According to DFT (PBE), Pt2GeSi [P21/m] has a cell volume per atom of 16.2 Å³ per atom.

According to RPBE, VN [Fm-3m] has a cell volume per atom of 8.9 Å³ per atom. In experiments on it, the volume is 8.77 Å³/atom (diffraction).

According to RPBE, Ir2GeSi [Pmn21] has a cell volume per atom of 15.5 Å³ per atom.

At the DFT-LDA level, Sr2InTaO6 [Fm-3m] shows a cell volume per atom of 13.3 Å³ per atom. Experimentally, it has a volume of 13.84 Å³/atom (diffraction).

At the CHGNet 0.3.0 (machine-learned potential) level, VMoN2 [P-3m1] (biaxially strained by +1.5% in the (0001) plane) shows a cell volume per atom of 9.5 Å³ per atom.

At the DFT (PBEsol) level, Fe3Ni3AlSb [Amm2] (biaxially strained by +1.5% in the (001) plane) shows a cell volume per atom of 12.2 Å³ per atom.

According to DFT (PBEsol), Ba2TiPbO6 [Fm-3m] has a cell volume per atom of 14.1 Å³ per atom.

At the DFT (PBE) level, Cd2ZnSTe2 [P3m1] shows a cell volume per atom of 30.7 Å³ per atom.

According to DFT (PBEsol), Ta3Zr2C3Si2 [R3m] has a cell volume per atom of 14.0 Å³ per atom.

At the SevenNet-0 (machine-learned potential) level, Li2NbBiO6 [R-3] (biaxially strained by +2.25% in the (0001) plane) shows a cell volume per atom of 12.1 Å³ per atom.

According to DFT (PBEsol), CuIn2Sn2 [C2/c] (+1% biaxial strain in the (100) plane) has a cell volume per atom of 23.2 Å³ per atom.

According to DFT-LDA, HfSi [Cmmm] has a cell volume per atom of 16.6 Å³ per atom. When HfSi (Pnma) is measured, the volume is 16.97 Å³/atom (diffraction).

According to MACE-MPA-0 (machine-learned potential), CuAlCr4S8 [F-43m] has a cell volume per atom of 17.6 Å³ per atom.

According to PBE+U, BaLa3Ni2O8 [Amm2] has a cell volume per atom of 13.9 Å³ per atom.

According to SevenNet-0+D3(BJ) (machine-learned potential), demicheleite-(Cl) (BiSCl) has a cell volume per atom of 25.2 Å³ per atom. Experiment gives it a volume of 25.33 Å³/atom (diffraction).

At the r2SCAN meta-GGA level, LiSbSe2 [I41/amd] (-1.5% biaxial strain in the (100) plane) shows a cell volume per atom of 22.4 Å³ per atom.

At the DFT (PBEsol) level, GeHf2O6 [C222] (biaxially strained by +0.5% in the (100) plane) shows a cell volume per atom of 21.8 Å³ per atom.

At the SevenNet-l3i5 (machine-learned potential) level, Sr2RuSnO6 [P4/mmm] (P = 5 GPa) shows a cell volume per atom of 12.9 Å³ per atom.

According to DFT (PBEsol), GaNbC2 [P63mc] has a cell volume per atom of 13.1 Å³ per atom.

According to SevenNet-l3i5 (machine-learned potential), ZrNbN2 [P-6m2] (+3% biaxial strain in the (0001) plane) has a cell volume per atom of 11.9 Å³ per atom.

At the rigid-ion Morse (force field) level, Ba3ZrTi2O9 [P4mm] (P = 15 GPa) shows a cell volume per atom of 12.6 Å³ per atom.

At the PBE+D3(BJ) level, MoVS3Te [P3m1] (biaxially strained by +2.4% in the (0001) plane) shows a cell volume per atom of 19.0 Å³ per atom.

According to MACE-MPA-0 (machine-learned potential), MgSnGe2Sb4 [Cm] (+3% uniaxial strain along [010]) has a cell volume per atom of 27.1 Å³ per atom.

At the r2SCAN meta-GGA level, RuCo3Si8 [R-3m] (biaxially strained by +1.2% in the (0001) plane) shows a cell volume per atom of 13.3 Å³ per atom.